First-principles data

1. Hf4ZrSe10 in C2/m, sheet, 2 layers: r2SCAN+D3(BJ) cleaving energy 0.4 J m⁻²
2. AlH3 in Pnnm: PBE calculated minimum direct band gap 3.399 eV; vs observed: AlH3 (R-3c): optical gap = 3.72 eV (powder, UV-vis diffuse reflectance absorption edge)
3. YScLaSbO6 in R3, no. 146: HSE06 calculated band-gap energy 4.0 eV
4. GaMo2C MAX phase, N-for-C substitution (N_{C}), x_N = 12.5%: PBEsol D(E) averaged from about 0.4 eV below to about 0.4 eV above EF 0.583 states/eV per atom
5. ordered InBr0.5Cl0.5 in Pm, no. 6: r2SCAN (remark: doubtful: the cell and its end members may not have kept one structure) ΔE_mix vs. Cmcm InBr and Cmcm InCl 6.946 meV/atom
6. CdSnAs2 (cadmium tin diarsenide) in R-3m, no. 166, neutral native Cd interstitial (Cd_{i}), 28-atom host supercell, chemical potentials taken from the elemental phases: SevenNet-l3i5 (machine-learned potential) formation energy 0.5 eV
7. Mg3Bi in Pm-3m, (111) surface, 10.5 Å film: PBEsol calculated band-gap energy 0.0 eV
8. GaInLa2O6 in R-3, no. 148: revPBE (remark: doubtful: the cell and its end members may not have kept one structure) ΔE_mix vs. R-3c LaGaO3 and R-3c LaInO3 10.04 meV/atom
9. Al2Mg in Cmmm, no. 65, (010)-oriented surface, 18.9 Å thick film: LDA (remark: doubtful: it includes the strain energy of another functional's geometry) surface formation energy 0.9 J m⁻²
10. Bi3Se4 in R-3m, no. 166, nanosheet, 1-layer slab: PBE+D3(BJ) ΔHf -0.3 eV per atom
11. YSc2In2N5 in R3m: PBE a-axis lattice constant 3.327 Å, unit-cell edge length c 39.87 Å
12. zinc-blende gallium(III) antimonide in F-43m, no. 216, (110)-oriented surface, 13.2 Å thick film: LDA calculated band-gap energy 0.4 eV; vs observed: bulk GaSb (F-43m): band gap = 0.67 eV (direct)
13. ZnCd4HgS6 in Pm: Stillinger-Weber (force field) compression modulus 64 GPa
14. Pt4YLaSi4 in Cmmm, no. 65: PBEsol a-axis lattice constant 6.027 Å, lattice constant b 9.832 Å, unit-cell edge length c 6.019 Å
15. AlGa2As3 in Imm2, no. 44, (010)-oriented surface, 6.1 Å thick film: PBE surface formation energy 0.6 J m⁻²
16. B2NP in R3m, no. 160, (11-20)-oriented surface, 7.2 Å thick film: PET-OMat-S (machine-learned potential) surface formation energy 0.5 J m⁻²